- TiNbO3(PO4) (Pc): HSEsol computed Eg^dir 4.10 eV, D_calc 4.23 g cm⁻³, formation energy with respect to competing phases 57 meV/atom
- Be2MgH6 (Ibam, No. 72): HSE06 computed Eg^dir 6.28 eV
- CuBi2NdO4Cl2 (I-4m2, No. 119): HSE06 (remark: 4f levels left out) computed Eg^dir 1.88 eV
- rock-salt AlN: r2SCAN computed Eg^dir 6.53 eV [lab value: AlN (F-43m): smallest direct gap 5.93 eV (film, spectroscopic ellipsometry)]
- CaScGaSiO6 (P21/c): HSE06 computed Eg^dir 6.33 eV, bandgap calculated with spin–orbit coupling (SOC) 6.33 eV
- TaIn3O7 (C2221, No. 20): HSE06 computed Eg^dir 2.79 eV, bandgap calculated with spin–orbit coupling (SOC) 2.73 eV
- Sr4As2S (I-42d): HSE06 computed Eg^dir 2.16 eV
- ordered BiSe0.5S1.5 (Cmc21, No. 36): HSE06 computed Eg^dir 1.62 eV
- CdBiSbO6 (P312, No. 149): HSE06 computed Eg^dir 2.49 eV, bandgap calculated with spin–orbit coupling (SOC) 2.21 eV
- Sn2Ge3Si14 (C2221, No. 20): HSE06 computed Eg^dir 1.14 eV
- KZnRhSe3 (R3m): HSE06 computed Eg^dir 2.17 eV, bandgap calculated with spin–orbit coupling (SOC) 1.85 eV, D_calc 5.39 g cm⁻³, formation energy with respect to competing phases 14 meV/atom
- Sc2Ba3O6 (R-3c, No. 167): HSE06 computed Eg^dir 4.80 eV, bandgap calculated with spin–orbit coupling (SOC) 4.79 eV
- K8HC13O(OH)7 (P-1): HSE06 computed Eg^dir 0.62 eV
- MoPo2O7 (P21/c, No. 14): HSE06 computed Eg^dir 3.78 eV, bandgap calculated with spin–orbit coupling (SOC) 3.53 eV
- W3Gd2O12 (Pbcn, No. 60): HSE06 computed Eg^dir 6.24 eV
- W2AcTlO8 (I-4, No. 82): HSE06 computed Eg^dir 4.32 eV, bandgap calculated with spin–orbit coupling (SOC) 4.05 eV